We ran r2SCAN meta-GGA on CaNi2Pt3 (P6/mmm) and found that its volume is 16.4 Å³/atom.

We ran DFT (PBE) on Ba2YbF6 (P-3m1) and found that its heat of formation is -3.70 eV per atom.

When Eu2HfO5 (Imm2) is calculated with r2SCAN meta-GGA, the magnetic moment is 1.50 Bohr magnetons per atom.

When Li3AlF6 (R3) is calculated with PBE0, the theoretical lowest direct bandgap is 11.63 eV, the density is 2.87 g/cm^3 and the decomposition energy (negative if stable) is 10 meV atom⁻¹.

When K2ZnSiO4 (I-4) is calculated with r²SCAN+U, the heat of formation is -2.41 eV per atom.

When chalcopyrite CdSiAs2 (I-42d) is calculated with r2SCAN meta-GGA, the volume is 23.9 Å³/atom.

When K2Mn2OS2 (I4/mmm) is calculated with r²SCAN+rVV10, the magnetic moment is 0.00 Bohr magnetons per atom.

When CuHgSCl (Pmma) is calculated with r²SCAN+D3, the magnetic moment is 0.00 Bohr magnetons per atom.

When CaC2 (Pnma) is calculated with r2SCAN meta-GGA, the magnetic moment is 0.00 Bohr magnetons per atom.

When NiFe2CrO6 (R3) is calculated with r2SCAN meta-GGA, the density is 5.47 g/cm^3, the decomposition energy (negative if stable) is 57 meV atom⁻¹, the atomization energy per atom is 5.16 eV per atom and the electronic density of states at the Fermi level N(E_F) is 0.33 per eV per atom.

We ran r²SCAN+rVV10 on CaPbBr4 (C2/m) and found that its volume is 33.7 Å³/atom.

We ran a test of r²SCAN+U's magnetic order (no splitting calculated) on CsCuCrF6 (Imma) and found that its average altermagnetic spin splitting (HSE06) is 0.000 eV.

We ran r2SCAN meta-GGA on KBe2H5 (C2) and found that its volume is 11.0 Å³/atom.

We ran r²SCAN+rVV10 on GeReF8 (P4/mmm) and found that its heat of formation is -2.33 eV per atom.

When LiCrSe2 (P-3m1) is calculated with DFT (PBE), the maximum atomic magnetic moment μ_max is 2.84 Bohr magnetons, the magnetic polarization J is 0.47 T and the energy of the lowest non-ferromagnetic order relative to the ferromagnetic state is 1 meV per magnetic atom.

We ran r²SCAN+rVV10 on K2Ni3S4 (Fmmm) and found that its volume is 20.2 Å³/atom. Experiment gives K2Ni3S4 (Fddd) a volume of 20.80 Å³/atom (diffraction).

We ran r²SCAN+U on FeVO4 (Imma) and found that its theoretical lowest direct bandgap is 2.10 eV. In experiments on FeVO4 (phase I, P-1), the band gap is 2.1 eV.

When Na6LiS3Br (P63mc) is calculated with r2SCAN meta-GGA, the volume is 22.0 Å³/atom.

When Na2CoO3 (Cmc21) is calculated with r²SCAN+U+rVV10, the magnetic moment is 0.00 Bohr magnetons per atom.

We ran a study of an altermagnet's splitting in HSE06 (with r²SCAN+U's k-mesh correction) on CuCrVO5 (C2/c) (remark: from a coarse k-mesh) and found that its average altermagnetic spin splitting (HSE06) is 0.085 eV.

We ran DFT (PBE) on Gd5Ni3 (P63/mcm) and found that its maximum atomic magnetic moment μ_max is 7.00 Bohr magnetons, its magnetic polarization J is 0.00 T, its magnitude of the spin polarization at the Fermi level is 0.0 % and its energy of the lowest non-ferromagnetic order relative to the ferromagnetic state is -9 meV per magnetic atom.

We ran HSE06 hybrid DFT on SrTa2O6 (P-31m) and found that its theoretical lowest direct bandgap is 6.06 eV. Measurements on SrTa2O6 (orthorhombic, Pnma) find a band gap of 4.4 eV.

When Rb2KScF6 (R3) (compare: structure) is calculated with DFT (PBE), the equilibrium volume V_0 (GGA-PBE) is 20.36 Å³/atom and the PBE formation energy is -3.282 eV per atom. When Rb2KScF6 (P21/c) is measured, the volume is 18.16 Å³/atom (150 K, diffraction).

We ran HSE06 hybrid DFT on YThTaO6 (P1) and found that its volume is 12.5 Å³/atom.